First-principles data

Crystal & Space group & Theory & Remark & Formation energy [eV/atom] & experiment \\
\hline
ordered GaP0.5Sb0.5 & P-4m2 & PET-OMAD-S (machine-learned potential) & - & -0.2 & - \\
In4P3As & P-4m2 & DFT-PBE & - & -0.3 & - \\
MoCoCu2 & P4mm & DFT (LDA) & doubtful: it includes the strain energy of another functional's geometry & 0.1 & - \\
ZrTi2C3 & P-3m1 & DFT-PBE & doubtful: it includes the strain energy of another functional's geometry & -0.9 & - \\
AlB2-type ZrB2 & P6/mmm & DFT-PBE & - & -1.0 & formation enthalpy -324 kJ/mol (298 K) \\
MoAg2 & Immm & DFT (r2SCAN) & - & 0.7 & - \\
B2 CaHg & - & DFT (LDA) & - & -0.7 & formation enthalpy -114 kJ/mol (298 K, Knudsen effusion mass spectrometry) \\
CaAl2Ge2 & P-3m1 & AM05 & - & -0.4 & - \\
ScAuSn & P63/mmc & DFT-PBEsol & - & -0.7 & - \\
iridium disulfide & P42/mnm & DFT (r2SCAN) & - & -0.3 & IrS2 (Pnma): formation enthalpy -144.8 kJ/mol, or -0.5003 eV/atom (298 K) \\
HfRhCoAl & P4mm & MACE-MPA-0 (machine-learned potential) & - & -0.7 & - \\
AgGaTe2 & I-42d & DFT-PBE & - & -0.2 & formation enthalpy -140.2 kJ/mol \\
NbRuRhAl & P4mm & DFT-PBEsol & - & -0.6 & - \\
BaCa2Sb2 & P-3m1 & DFT-PBEsol & - & -1.1 & - \\
rock-salt TiN & Fm-3m & DFT-PBEsol & - & -1.9 & formation enthalpy -1.7508 eV/atom (298 K) \\
barium disilicide & R-3m & DFT-PBE & - & -0.2 & BaSi2 (Pnma): formation enthalpy -36.6 kcal/mol (298 K) \\
ordered Hf0.25Zr0.5Ti0.25N & I-4m2 & SevenNet-l3i5 (machine-learned potential) & - & -1.7 & - \\
ordered LiI0.75Cl0.25 & Pm-3m & DFT-PBEsol & - & -1.5 & - \\
RbKTe & F-43m & DFT (LDA) & - & -1.0 & - \\
ZrVSi2 & P4/mmm & DFT (LDA) & - & -0.2 & - \\
TiNbCo6 & P-6m2 & DFT (r2SCAN) & - & 0.0 & - \\
ordered LaAs0.75P0.25 & Pm-3m & PET-OMAD-S (machine-learned potential) & - & -1.4 & - \\
Ga3PBi2 & I-4m2 & DFT (LDA) & doubtful: it includes the strain energy of another functional's geometry & 0.0 & - \\
LaAuSn & P63mc & DFT-PBE & - & -0.9 & - \\
Al6PN5 & P31m & DFT-PBEsol & - & -1.2 & - \\
ordered In0.5Ga0.5P0.5As0.5 & P3m1 & PW91 & - & -0.3 & - \\
TaMo2 & P-3m1 & PET-OMat-S (machine-learned potential) & - & -0.1 & - \\
Nb3Sb & Pm-3n & DFT-PBEsol & - & -0.3 & - \\
YGaN2 & P3m1 & DFT (LDA) & - & -1.2 & - \\
TiRhCoAl & P4mm & DFT-PBE & - & -0.7 & - \\
ZrAl2 & P6/mmm & DFT (r2SCAN) & - & -0.5 & ZrAl2 (P63/mmc): formation enthalpy -147 kJ/mol (298.15 K, value recommended from a review of earlier thermodynamic measurements) \\
Ta3Ru2Ga & P4/mmm & DFT-PBEsol & - & -0.2 & - \\